rhombohedral AgLiF2 in R-3m, -3% uniaxial strain parallel to [1-100]
functional: MACE-MPA-0 (machine-learned potential)
E(ε) − E(0): 2.954 meV/atom
uniaxial normal stress (compression negative): -2.539 GPa

anatase HfO2 in I41/amd
functional: DFT-PBE
formation enthalpy: -3.6 eV atom⁻¹
experiment: HfO2 (monoclinic, P21/c): formation enthalpy = -1144.7 kJ/mol, or -3.9547 eV/atom (298 K)

monoclinic NbZr4HfN6 in Cm, biaxial ε_∥ = +3%, (001) plane
functional: PET-MAD-S 1.6 (machine-learned potential)
cell volume per atom: 12 Å3/atom

trigonal ordered In0.5Ga0.5P in P3m1, +1.8% shear deformation between [1-100] and [11-20]
functional: PET-OMat-S (machine-learned potential)
E(ε) − E(0): 0.745 meV/atom
shear stress σ_s: 0.604 GPa

Hf2VSe6, sheet, -1% biaxial strain in its plane
functional: DFT-PBE
N(E) within ~0.2 eV of E_F: 0.505 states/eV per atom
spin polarisation in the vicinity of the Fermi level: 81.91 %
maximum local spin moment: 1.233 μB
E(ε) − E(0): 1.860 meV/atom
average in-plane stress (tensile positive): -0.779 N/m

triclinic LiNa7B4O10 in P1, biaxial ε_∥ = -1%, (001) plane
functional: DFT-PBE
remark: doubtful
harmonic mean of the directional hole effective masses: 8.634 m0

trigonal MoWS3Se in P3m1, +3% uniaxial strain parallel to [1-100]
functional: PET-OMat-S+D3(BJ) (machine-learned potential)
E(ε) − E(0): 9.428 meV/atom
uniaxial normal stress (compression negative): 5.550 GPa

tetragonal ordered Cd0.5Hg0.5O in P4/mmm, +2.4% (001) biaxial strain, out-of-plane dimension fixed
functional: DFT-PBE
⟨d_NN⟩: 2.415 Å
distance from oxygen to the closest atom in its first coordination shell: 2.415 Å
distance from O to its farthest first-shell neighbor: 2.488 Å

ZnCo3C in Pm-3m, no spin
functional: rSCAN
remark: doubtful
N(E) within ~0.4 eV of E_F: 0.847 states/eV per atom

trigonal copper(I) gallium oxide in P3m1
functional: MACE-MPA-0 (machine-learned potential)
polycrystalline shear modulus in the Voigt-Reuss-Hill approximation: 15.88 GPa
E_VRH: 41.97 GPa
C11: 100.8 GPa
C12: 56.00 GPa
C13: 15.16 GPa
C33: 39.26 GPa

nevskite (bismuth monoselenide)
functional: PBE+D3(BJ)
cell volume per atom: 29 Å3/atom
experiment: BiSe (Fm-3m): volume = 26.87 Å³/atom (diffraction)

tetragonal Ca5Si3 in I4/mcm
functional: DFT-PBEsol
remark: doubtful
N(E) within ~0.4 eV of E_F: 0.427 states/eV per atom

rhombohedral AlBN2 in R3m, biaxial ε_∥ = +1%, (0001) plane
functional: DFT-PBE
lattice parameter a: 2.895 Å
lattice constant c: 14.03 Å
D_calc: 3.221 g/cm^3
⟨d_NN⟩: 1.656 Å
distance from aluminum to the closest atom in its first coordination shell: 1.824 Å
distance from Al to its farthest first-shell neighbor: 1.888 Å

AlAsO4 in I-4
functional: DFT-PBE
ε_∞ (isotropic average): 2.424
polarization-averaged long-wavelength refractive index: 1.557
birefringence (n_e − n_o): 0.013
experiment: AlAsO4 (trigonal, P3121): refractive index = 1.596 (at 589.6 nm)

cubic NbNiSr2O6 in Fm-3m
functional: PBE+U
maximum local spin moment: 1.510 μB

cubic ruthenium diselenide in Pa-3
functional: PBE+D3(BJ)
cell volume per atom: 17 Å3/atom
experiment: volume = 17.42 Å³/atom (diffraction)

monoclinic MoHfN2 in C2/m
functional: PET-OMAD-S (machine-learned potential)
remark: without LO-TO splitting
ω_max(Γ): 603 cm⁻¹

trigonal AlGa2As3 in P3m1, biaxial ε_∥ = +3%, (0001) plane
functional: DFT-PBEsol
frequency of the lowest Γ-point optical mode (negative values denote imaginary frequencies): 54.54 cm⁻¹

rock-salt terbium monoarsenide
functional: DFT-PBE
DOS at the Fermi level: 0.300 states/eV per atom
mean carrier speed at the Fermi energy: 2.047 10⁵ m/s
spin polarisation in the vicinity of the Fermi level: -60.88 %
maximum local spin moment: 5.881 μB
experiment: ordered moment = 7.7 μB (powder, for Tb, neutron diffraction)

Zr2V in P-6m2
functional: SevenNet-0 (machine-learned potential)
remark: without LO-TO splitting
ω_max(Γ): 168 cm⁻¹

anti-Ruddlesden-Popper Ca4Sb2O
functional: DFT-r2SCAN
remark: without LO-TO splitting
ω_max(Γ): 352 cm⁻¹

rhombohedral HgMgSeTe in R3m
functional: DFT-PBEsol
formation enthalpy: -0.6 eV atom⁻¹

trigonal beryllium dichloride in P-3m1
functional: GW (G₀W₀@PBE)
calculated direct band gap: 8.515 eV

Ge5S2Se3 in R-3m
functional: PET-OMat-S (machine-learned potential)
B_0: 56 GPa